Computed values

r2SCAN gives tetragonal Cs2MoOF5 in I4mm (-3.6% biaxial strain in the (001) plane, other dimensions held) a net spin moment of 0.1 μB/atom.
r2SCAN gives monoclinic GdGeO in C2/m a net spin moment of 0.0 μB/atom.
PBEsol predicts that hexagonal MnSn in P6/mmm has a net spin moment of 1.1 μB/atom.
HSE06 gives Mn2CoGa in P4mm (on the lattice of Mn2CoAl) (remark: doubtful: it relaxed to a cell whose proportions differ from the given one's by over 8%) a net spin moment of 2.5 μB/atom. Measurements on unstrained Mn2CoGa (F-43m) find a saturation moment per atom of 0.5125 μB (polycrystal, 5 K, SQUID VSM magnetisation).
PBEsol predicts that hexagonal Ni3N in P-6m2 (on the lattice of Mn3N) has a net spin moment of 0.1 μB/atom.
LDA gives tetragonal VPd2Pt in P4/mmm (-1.6% biaxial strain in the (100) plane) a net spin moment of 0.3 μB/atom.
r2SCAN predicts that cubic Ba2IrPdO6 in Fm-3m (remark: not the ground state) has a net spin moment of 0.5 μB/atom.
PBEsol gives inverse Heusler Mn2RuSn in F-43m (on the lattice of Mn2FeSn) (remark: doubtful) a net spin moment of 0.5 μB/atom.
LDA+U gives tetragonal SrFe2S4 in I4/m a net spin moment of 0.0 μB/atom.
SCAN predicts that monoclinic Li2CrOCl5 in Cm has a net spin moment of 0.1 μB/atom.
r2SCAN gives MnCuF6 in R-3 (on the lattice of MnAgF6) a net spin moment of 0.5 μB/atom.
PBEsol+SOC gives cubic VNi2Sn in Fm-3m (on the lattice of NbNi2Sn) a net spin moment of 0.3 μB/atom.
WC gives cubic Hf3VN in Pm-3m (on the lattice of Hf3TiN) a net spin moment of 0.0 μB/atom.
r2SCAN+SOC predicts that CrIr3 in Pm-3m has a net spin moment of 0.3 μB/atom.
r2SCAN gives L12 Ni3Co in Pm-3m a net spin moment of 1.0 μB/atom. Measurements on Ni3Co (Fm-3m) find a saturation moment per atom of 0.9 μB (extrapolated to 0 K and infinite field, magnetic induction).
v2-sregTM gives orthorhombic Fe2Pd4CuPt in Cmmm a net spin moment of 1.0 μB/atom.
PBEsol gives tetragonal Ni5PtCo2 in I4/mmm a net spin moment of 0.9 μB/atom.
OFR2 gives Ba2GdSbO6 in Fm-3m a net spin moment of 0.7 μB/atom.
HSE06 gives NiF3 in R-3c (on the lattice of PdF3) (remark: doubtful: it relaxed to a cell whose proportions differ from the given one's by over 8%) a net spin moment of 0.2 μB/atom.
PBEsol predicts that GdYIr3Ga in R3m (at 8 GPa) has a net spin moment of 1.2 μB/atom.
PBEsol gives MgTaCo2 in P4/mmm (+1.6% biaxial strain in the (001) plane) a net spin moment of 0.0 μB/atom.
AM05 gives trigonal Mn2NiPt9 in P-3m1 (+2.4% biaxial strain in the (0001) plane, other dimensions held) a net spin moment of 0.8 μB/atom.
LDA gives orthorhombic MnCoB in Ima2 a net spin moment of 0.8 μB/atom.
PBEsol predicts that cubic RhCo7 in Fm-3m has a net spin moment of 1.5 μB/atom.